Computed values

- MgPb3S4 (Pm-3m): PET-OMAD-S (machine-learned potential) formation energy -0.68 eV per atom
- CdS (P63/mmc): DFT (PBE) formation energy -0.48 eV per atom [measured: CdS (α (hexagonal), P63mc): formation enthalpy -0.84 eV/atom (298 K)]
- tetragonal PtRuSi2Zr (I-4m2): PBE+SOC (remark: doubtful: it includes the strain energy of another functional's geometry) formation energy -0.84 eV per atom
- AuAg2In (P-3m1): DFT (PBEsol) formation energy 0.01 eV per atom
- hexagonal ordered Ta0.5Nb0.5C (P-6m2): PET-OMat-S (machine-learned potential) formation energy -0.41 eV per atom
- tetragonal dinickel silicide (I4/mmm): DFT (PBEsol) formation energy -0.43 eV per atom [measured: Ni2Si (Pnma): formation enthalpy -141 kJ/mol, or -0.486 eV/atom (thermochemical value of Oelsen and Samson-Himmelstjerna)]
- tetragonal AgCuTi2 (P4/mmm): DFT (r2SCAN) formation energy 0.04 eV per atom
- monoclinic LaNb2O8Y (C2): DFT (PBEsol) formation energy -3.27 eV per atom
- trigonal Be2HgP2 (P-3m1): PET-MAD-S 1.6 (machine-learned potential) formation energy -0.01 eV per atom
- tetragonal MoRuTi2 (P4/mmm): SevenNet-l3i5 (machine-learned potential) formation energy -0.53 eV per atom
- rhombohedral ordered Mg0.5Zn0.5Se (R-3m): MACE-MPA-0 (machine-learned potential) formation energy -0.82 eV per atom
- A15 GaNb3: DFT (PBE) (remark: doubtful: it includes the strain energy of another functional's geometry) formation energy -0.19 eV per atom
- trigonal HfNbSi (P3m1): PET-MAD-S 1.6 (machine-learned potential) formation energy -0.19 eV per atom
- cubic AuCu6Pd (Fm-3m): DFT (r2SCAN) (remark: doubtful: it includes the strain energy of another functional's geometry) formation energy -0.08 eV per atom
- cubic Cs2GeH6 (Fm-3m): PET-MAD-S 1.6+D3(BJ) (machine-learned potential) formation energy -0.11 eV per atom
- rhombohedral CTaW (R3m): SevenNet-l3i5 (machine-learned potential) formation energy -0.24 eV per atom
- tetragonal BeSSe4 (I-4): DFT (PBEsol) formation energy 0.03 eV per atom
- rhombohedral indium oxide fluoride (R-3m): MS2 (remark: doubtful: it includes the strain energy of another functional's geometry) formation energy -2.05 eV per atom
- cubic C4Ta3Zr (Pm-3m): PET-OMAD-S (machine-learned potential) formation energy -0.77 eV per atom
- Ni3Sc2S2 (R-3m): DFT (PBEsol) formation energy -0.85 eV per atom
- rhombohedral ordered AlP0.75Sb0.25 (R3m): PET-MAD-S 1.6 (machine-learned potential) formation energy -0.55 eV per atom
- tetragonal Al3As2P (I-4m2): DFT (PBEsol) formation energy -0.47 eV per atom
- Heusler AlCu2Zr: DFT (r2SCAN) formation energy -0.39 eV per atom
- cubic AlCuIrTi (F-43m): DFT (LDA) formation energy -0.66 eV per atom